{"formula": "Li3Cl2I", "sg": "I4/mmm", "xc": "PET-OMAD-S (machine-learned potential)", "remark": "without LO-TO splitting", "top optical phonon [cm-1]": 354}
{"formula": "Mo4GaS8", "sg": "F-43m", "case": "(001) surface, 9.8 Å film", "xc": "PBE", "surface energy [J/m2]": 0.37}
{"formula": "monoclinic Cr3S4", "case": "(001) surface plane, 5.4-Å-thick slab", "xc": "PW91", "remark": "doubtful", "surface energy [J/m2]": 1.24}
{"formula": "Ir4ZnAlB4 (iridium zinc aluminum boride)", "sg": "C2/m", "case": "neutral interstitial H atom (H_i), 30 atoms per supercell, pure elements as reference", "xc": "PW91", "remark": "doubtful: it includes the strain energy of another functional's geometry", "defect formation energy [eV]": 1.08}
{"formula": "ordered Cd0.5Zn0.5S0.5Se0.5", "sg": "Pmm2", "xc": "PBEsol", "volume [Å³/atom]": 23.8}
{"formula": "ordered Ga0.4Al0.6As", "sg": "Cm", "case": "neutral interstitial F atom (F_i), 30 atoms per supercell, pure elements as reference", "xc": "r2SCAN", "remark": "doubtful", "defect formation energy [eV]": -2.46}
{"formula": "TiHfCN", "sg": "R3m", "case": "Mo incorporated on the Hf sublattice (Mo_Hf), substituted fraction x = 1/7", "xc": "PBEsol", "density of states within about 0.4 eV of the Fermi level [states/eV per atom]": 0.275}
{"formula": "As2PN5", "sg": "Cm", "case": "Ge incorporated on the As sublattice (Ge_As) (4-fold site), doped with 12.5% germanium", "xc": "r2SCAN", "lattice constant a [Å]": 14.26, "lattice constant b [Å]": 2.759, "lattice constant c [Å]": 4.589, "mean distance from the doped site to its 4 nearest neighbours [Å]": 1.817, "change in volume per atom [%]": 0.513}
{"formula": "NaBiO2 (sodium bismuth oxide)", "sg": "P2_1/m", "case": "(001) surface plane, 12.9-Å-thick slab", "xc": "PBE", "remark": "doubtful: the cells may differ in a second way, such as a distortion that only some of them made, so their differences needn't come from the stated change", "mean distance to the nearest neighbour [Å]": 2.241, "distance between the film's outermost nuclei [Å]": 8.015, "shortest distance between two atoms [Å]": 2.112}
{"formula": "cubic cadmium(II) selenide", "sg": "F-43m", "case": "(110) surface plane, 6.6-Å-thick slab", "xc": "LAK", "electron affinity [eV]": 4.06, "expt.": "CdSe (P63mc): electron affinity = 4.95 eV (approximate value)"}
{"formula": "Li3As", "sg": "Pm-3m", "case": "(111) surface, 4.5 Å film", "xc": "RPBE", "remark": "doubtful: it includes the strain energy of another functional's geometry", "surface energy [J/m2]": 0.30}
{"formula": "ordered AlP0.5Sb0.125As0.375", "sg": "R3m", "xc": "SevenNet-l3i5 (machine-learned potential)", "volume [Å³/atom]": 22.8}
{"formula": "HgIn2Se4 (mercury indium selenide)", "sg": "C2", "xc": "PBEsol", "volume [Å³/atom]": 28.3, "expt.": "HgIn2Se4 (I-4): volume = 28.00 Å³/atom (diffraction)"}
{"formula": "ordered Cd0.75Hg0.25Se", "sg": "R3m", "case": "neutral Se-on-Hg antisite (Se_Hg), 32 atoms/cell", "xc": "PBEsol+D3(BJ)", "theoretical gap between filled and empty levels [eV]": 0.163}
{"formula": "LaNi2P2 (lanthanum nickel phosphide)", "sg": "I4/mmm", "case": "(100) surface plane, 8.0-Å-thick slab", "xc": "r2SCAN", "remark": "doubtful: it includes the strain energy of another functional's geometry", "surface energy [J/m2]": 1.25}
{"formula": "SnGe2SeTe2", "sg": "P3m1", "case": "Br incorporated on the Se sublattice (Br_Se), substituted fraction x = 1/4", "xc": "PET-OMat-S (machine-learned potential)", "substitution energy [eV]": 0.16}
{"formula": "HfSnSe2Te2", "sg": "Pm", "case": "sheet, 1 layer", "xc": "LDA", "remark": "doubtful", "work function [eV]": 5.18}
{"formula": "Hf8N5", "sg": "P-4m2", "case": "neutral N vacancy (site 1 of 4), 26-atom cell", "xc": "AM05", "density of states within about 0.4 eV of the Fermi level [states/eV per atom]": 0.522}
{"formula": "Sc5InN6 (scandium indium nitride)", "sg": "P-3m1", "case": "neutral Sc vacancy (V_Sc) (site 1 of 3), 36 atoms per supercell, pure elements as reference", "xc": "SevenNet-l3i5 (machine-learned potential)", "defect formation energy [eV]": 7.56}
{"formula": "alpha-lithium aluminium oxide", "case": "(11-20) surface plane, 5.7-Å-thick slab", "xc": "PBEsol+D3(BJ)", "electron affinity [eV]": 2.53}
{"formula": "ZrSn3Se2S6", "sg": "C2/m", "xc": "PBE+D3(BJ)", "energy of formation [eV/atom]": -0.72}
{"formula": "Zn3S2Se", "sg": "Cc", "xc": "PBE+D3", "theoretical smallest direct gap [eV]": 2.094}
{"formula": "ordered Cd0.4Zn0.6S0.8Se0.2", "sg": "R3m", "case": "(11-20) surface plane, 5.9-Å-thick slab", "xc": "r2SCAN", "electron affinity [eV]": 3.68}
{"formula": "wurtzite cadmium(II) telluride", "case": "(10-10) surface plane, 7.9-Å-thick slab", "xc": "LDA", "electron affinity [eV]": 4.21, "expt.": "CdTe (cubic, F-43m): electron affinity = 4.28 eV"}
{"formula": "ordered In0.75Ga0.25Se", "sg": "P3m1", "case": "Al incorporated on the Ga sublattice (Al_Ga), substituted fraction x = 1/4", "xc": "LDA", "theoretical widest gap near the Fermi level [eV]": 0.257, "theoretical gap between filled and empty levels [eV]": 0.257}
{"formula": "Th4As3PTe4", "sg": "I-42m", "xc": "SevenNet-l3i5 (machine-learned potential)", "energy of formation [eV/atom]": -1.18}
{"formula": "ordered ZnS0.5Te0.5", "sg": "R3m", "case": "(11-20) surface plane, 6.1-Å-thick slab", "xc": "SevenNet-l3i5 (machine-learned potential)", "surface energy [J/m2]": 0.23}
{"formula": "zinc-blende Si0.5Ge0.5", "case": "(110) surface plane, slab thickness 3.9 Å, H-passivated", "xc": "PBEsol", "ionization energy [eV]": 4.96}
{"formula": "dolomite-type SrB2SnO6", "case": "In incorporated on the Sn sublattice (In_Sn), substituted fraction x = 1/4", "xc": "vdW-DF-cx", "net spin moment of the cell [μB]": 0.999, "largest spin moment on one atom [μB]": 0.074}
{"formula": "2H-elemental silicon", "case": "(0001) surface plane, slab thickness 15.9 Å, H-passivated", "xc": "SCAN", "ionization energy [eV]": 4.74}
{"formula": "rock-salt calcium monosulfide", "case": "neutral S vacancy (V_S), 32 atoms/cell", "xc": "HSE06@PBE", "theoretical widest gap near the Fermi level [eV]": 2.662, "theoretical gap between filled and empty levels [eV]": 0.885, "expt.": "undoped CaS (Fm-3m): band gap = 4.43 eV"}
{"formula": "cubic gallium(III) antimonide", "xc": "PET-OMat-S (machine-learned potential)", "longitudinal speed of sound in a polycrystal [km/s]": 4.034, "transverse speed of sound in a polycrystal [km/s]": 2.393, "elastic Debye temperature [K]": 253.9, "expt.": "longitudinal speed of sound = 4.3 km/s, transverse speed of sound = 2.52 km/s, Debye temperature = 266 K (referred to 0 K)"}